Task: estimate the r²SCAN result for Al₂LaLuO₆ [P4/mmm] (external pressure of 7.5 GPa).
Answer: mean atomic volume 10.0 Å³ per atom

Q: What does MACE-MPA-0+D3(BJ) (machine-learned potential) give for MgCdZnO3 [P3m1]?
A: The mean atomic volume is 13.4 Å³ per atom.

As measured, unstrained Ba2Cu3O7Y (Pmmm) has a volume of 13.24 Å³/atom (diffraction).
Q: What does PBEsol give for Y-123 (Ba₂Cu₃O₇Y) (biaxial ε_∥ = -1%, (001) plane)?
A: The mean atomic volume is 12.8 Å³ per atom.

Task: estimate the PBE+D3(BJ) result for S₂Se₂SnTa [C2/m].
Answer: mean atomic volume 22.9 Å³ per atom

Task: estimate the PET-OMAD-S (machine-learned potential) result for ordered InP₀.₇₅As₀.₂₅ [R3m].
Answer: mean atomic volume 26.1 Å³ per atom

Q: What does r²SCAN give for CoCuTa₂ [P4/mmm]?
A: The mean atomic volume is 14.2 Å³ per atom.

Task: estimate the MEAM (force field) result for Ni₂Pd [Immm] (biaxial ε_∥ = +1%, (010) plane).
Answer: mean atomic volume 12.5 Å³ per atom

In experiments on unstrained SiC (R3m), the volume is 10.36 Å³/atom (diffraction).
Q: What does RPBE give for 4H-SiC [P63mc] (+1.5% biaxial strain in the (0001) plane)?
A: The mean atomic volume is 11.0 Å³ per atom.

Q: What does MACE-MPA-0 (machine-learned potential) give for TiFe3N [Pm-3m]?
A: The mean atomic volume is 10.7 Å³ per atom.

Q: What does PBE give for Al₄AsNP₂ [R3m]?
A: The mean atomic volume is 19.0 Å³ per atom.

Experimentally, Au (Fm-3m) has a volume of 16.96 Å³/atom (diffraction).
Q: What does CHGNet 0.3.0 (machine-learned potential) give for Au [I4/mmm] (remark: doubtful)?
A: The mean atomic volume is 18.2 Å³ per atom.

Q: What does PET-OMat-S (machine-learned potential) give for Ru3Ni5Ge2Si2 [P3m1]?
A: The mean atomic volume is 12.3 Å³ per atom.

When unstrained La2O2Te (I4/mmm) is measured, the volume is 22.13 Å³/atom (diffraction).
Q: What does PBE give for La₂O₂Te [I4/mmm] (biaxial ε_∥ = -2%, (001) plane)?
A: The mean atomic volume is 22.0 Å³ per atom.

Q: What does SevenNet-0 (machine-learned potential) give for ordered CdSe₀.₅Te₀.₅ [R3m] (biaxial ε_∥ = -3.6%, (0001) plane)?
A: The mean atomic volume is 31.9 Å³ per atom.

Q: What does PBE give for PtNiCu2 [C2/m]?
A: The mean atomic volume is 12.7 Å³ per atom.

Q: What does PBEsol give for HfLi₂Ta [Pmm2]?
A: The mean atomic volume is 18.4 Å³ per atom.

Task: estimate the revPBE result for Lu₂Ni₃Si₅ [Ibam].
Answer: mean atomic volume 14.9 Å³ per atom

Q: What does r²SCAN give for ordered In₀.₅Al₀.₅N [P6̄m2] (external pressure of 4 GPa)?
A: The mean atomic volume is 12.3 Å³ per atom.

Q: What does PET-OMat-S (machine-learned potential) give for InAlP2 [R3m] (-1% biaxial strain in the (0001) plane)?
A: The mean atomic volume is 23.2 Å³ per atom.

In the lab, unstrained Cr2MgO4 (I41/amd) shows a volume of 10.31 Å³/atom (diffraction).
Q: What does PBEsol give for Cr₂MgO₄ [I4₁/amd] (biaxial ε_∥ = +1%, (001) plane)?
A: The mean atomic volume is 10.2 Å³ per atom.

Q: What does r²SCAN give for GeMgSb₂ [Pna2₁]?
A: The mean atomic volume is 31.5 Å³ per atom.

Task: estimate the LDA result for CrOPdSe [Cm].
Answer: mean atomic volume 13.5 Å³ per atom

Task: estimate the r²SCAN result for BeSc2P2S [P-6m2].
Answer: mean atomic volume 21.3 Å³ per atom

Q: What does MACE-MPA-0 (machine-learned potential) give for SnGeTe2 [C2/m] (R-3m order)?
A: The mean atomic volume is 29.8 Å³ per atom.

Q: What does PBEsol give for InAlNSb [P3m1]?
A: The mean atomic volume is 21.4 Å³ per atom.

Task: estimate the PBE result for ordered CdS₀.₇₅Se₀.₂₅ [Cm] (biaxial ε_∥ = -1.5%, (001) plane).
Answer: mean atomic volume 26.6 Å³ per atom

As measured, LiNbO4Zn (P4322) has a volume of 11.09 Å³/atom (diffraction).
Q: What does PBE give for tetragonal spinel LiNbO₄Zn?
A: The mean atomic volume is 11.4 Å³ per atom.

Q: What does PET-MAD-S 1.6+D3(BJ) (machine-learned potential) give for Ge₂Pt₃SiTi₃ [C222]?
A: The mean atomic volume is 17.0 Å³ per atom.

Q: What does PBE give for Co₂Fe₂Ni₇Pt [Pmm2] (biaxial ε_∥ = +1.5%, (001) plane)?
A: The mean atomic volume is 11.6 Å³ per atom.

Task: estimate the PBEsol result for PbZnSe2 [R3m] (at 1.5 GPa).
Answer: mean atomic volume 28.0 Å³ per atom

Task: estimate the PBEsol result for BaO₆PbSnTi [I4̄].
Answer: mean atomic volume 13.0 Å³ per atom

In experiments on unstrained LiNbO3 (R-3c), the volume is 10.29 Å³/atom (diffraction).
Task: estimate the PBEsol result for paraelectric LiNbO₃ (biaxial ε_∥ = +1.5%, (0001) plane).
Answer: mean atomic volume 10.8 Å³ per atom